tetragonal Cd2SnSiAs4 in #82 | PBEsol | volume per atom 25.8 A^3/atom
rhombohedral Na2NiO2 in #166 | PBEsol | volume per atom 13.6 A^3/atom; vs observed: Na2NiO2 (Cmc21): volume = 11.84 Å³/atom (diffraction)
monoclinic PdTeO4 in #15 | r2SCAN | volume per atom 16.4 A^3/atom
hexagonal Li2Te in #194 | LDA | volume per atom 21.6 A^3/atom; vs observed: Li2Te (Fm-3m): volume = 22.93 Å³/atom (diffraction)
monoclinic Ba2MgIn3 in #8, at a pressure of 1.5 GPa | rev-vdW-DF2 | volume per atom 31.9 A^3/atom
rhombohedral In4GaP3As2 in #160 | PET-MAD-S 1.6 (machine-learned potential) | volume per atom 25.7 A^3/atom
monoclinic PtPdSe4 in #12, (100) biaxial strain, ε = +0.75% | r2SCAN+D3(BJ) | volume per atom 20.3 A^3/atom
SiPt in Pm-3m | PBEsol | volume per atom 14.1 A^3/atom; vs observed: SiPt (Pnma): volume = 14.95 Å³/atom (diffraction)
LaAgN in P4/nmm | AM05 | volume per atom 18.0 A^3/atom
tetragonal BaMgSnSe4 in #125 | r2SCAN | volume per atom 31.8 A^3/atom
monoclinic ClF in #14, at a pressure of 6 GPa | PET-OMat-S+D3(BJ) (machine-learned potential) | volume per atom 14.9 A^3/atom
cubic LiTaIrAl in #216, (001) biaxial strain, ε = +1.5% | PBEsol | volume per atom 14.4 A^3/atom
tetragonal BeZnSi2Sb4 in #82 | optB88-vdW | volume per atom 26.7 A^3/atom
monoclinic Zn2SnSe2S2 in #5 | LDA | volume per atom 22.5 A^3/atom
orthorhombic TiSi in #63 | LDA | volume per atom 14.2 A^3/atom
Zn2Mg2SeTe3 in R3m, -1% uniaxial strain along [11-20] | AM05 | volume per atom 29.1 A^3/atom